Calculated properties

HSEsol predicts that the V_N^{0} defect (site 1 of 2) in CN4Ti8 in R-3m, No. 166 (cell size N_atoms = 26) has a density of states within about 0.4 eV of the Fermi level of 0.454 states/eV per atom.

PBEsol gives NV2Zn in P63/mmc, No. 194 an energy of formation of -0.8 eV/atom.

rev-vdW-DF2 gives a 2D form of PtSSe in P-3m1, No. 164 (3L) (remark: doubtful) an ionization energy of 5.0 eV.

r2SCAN gives the (100) face of Cl4Sr in P-1, No. 2 (thickness t = 10.2 Å) a surface energy of 0.2 J/m2.

LDA predicts that CoFeN4Sr2 in Cmc21, No. 36 has a density of states within about 0.4 eV of the Fermi level of 0.592 states/eV per atom.

MACE-MPA-0 (machine-learned potential) gives Al3Cu2Ga3La2 in C2, No. 5 a transverse speed of sound in a polycrystal of 2.898 km/s and an elastic Debye temperature of 354.7 K.

r2SCAN gives Nb substituting for Te in TeO3 in P6322 (1 in 12) a substitution energy of -5.3 eV.

In the lab, MgMoO4 (C2/m) shows an optical gap of 4.97 eV (the energy at which the edge's Urbach tails converge, from 100 to 500 K, by optical absorption, on a single crystal). HSE06 predicts that the Ir_Mg defect in wolframite-type magnesium molybdate in P2/c, No. 13 (1 of 4 replaced) (remark: doubtful) has a theoretical widest gap near the Fermi level of 1.558 eV, a net spin moment of the cell of 0.250 μB and a largest spin moment on one atom of 0.080 μB.

rVV10 predicts that S8Si3Zr in P-3m1, No. 164 has a theoretical band gap of 0.3 eV.

r2SCAN predicts that the Zn_i^{0} defect in barium disilicide in P6/mmm, No. 191 (cell size N_atoms = 36) has a largest shift of a host atom of 0.403 Å.

PBEsol gives a (100) film of HfTa2Al2 (about 11 Å thick (on the ordered crystal's own axes), with Ga for the outermost Al) a density of states within about 0.2 eV of the Fermi level of 0.921 states/eV per atom.

r2SCAN gives the (10-10) face of Fe3SiY2 in P63/mmc, No. 194 (thickness t = 13.2 Å) a net moment of 1.1 μB/atom.

r²SCAN+D3(BJ)-ATM+SOC predicts that the (100) face of As2Au4Ba in C2/m, No. 12 (thickness t = 12.0 Å) has a density of states within about 0.2 eV of the Fermi level of 0.185 states/eV per atom.

rev-vdW-DF2 gives La4O4PbSn3 in I4mm, No. 107 an energy of mixing from LaSnO and LaPbO in the P4/nmm structure of 1.777 meV/atom.

r²SCAN+D3(BJ) gives the (010) face of yttrium niobate in P2/c, No. 13 (thickness t = 16.2 Å) a surface energy of 1.7 J/m2.

PBEsol predicts that the (10-10) face of HfPo in P63/mmc, No. 194 (thickness t = 12.8 Å) has a density of states within about 0.2 eV of the Fermi level of 0.373 states/eV per atom.

PBEsol predicts that MnFe3Ni in I4mm has a density of states within about 0.2 eV of the Fermi level of 1.574 states/eV per atom, a spin polarisation near the Fermi level of -23.37 % and a largest spin moment on one atom of 2.551 μB.

r²SCAN-L predicts that the Hg_Al defect in Al2HfNb2 in P4/mbm, No. 127 (1 of 12 replaced) has a density of states within about 0.4 eV of the Fermi level of 0.716 states/eV per atom.

r2SCAN gives AsO8ScVY in I-4m2, No. 119 a volume of 13 Å³/atom.

MACE-MPA-0 (machine-learned potential) gives the Co_Hf^{0} defect in AlCoHfIr in F-43m, No. 216 (relative to the pure elements, supercell of 32 atoms) a defect formation energy of 2.1 eV.

r2SCAN gives Ba4Ge3Si5 in R3, No. 146 a volume of 26 Å³/atom.

HSE12s predicts that the (100) face of calcium orthostannate in Pbam, No. 55 (thickness t = 8.6 Å) has an electron affinity of 3.7 eV.

r²SCAN+rVV10 gives K3NiO2 in P42/mnm a largest spin moment on one atom of 0.843 μB.

HSE06 predicts that La2OS2 in Ibam has a theoretical widest gap near the Fermi level of 1.948 eV and a theoretical gap between filled and empty levels of 1.948 eV.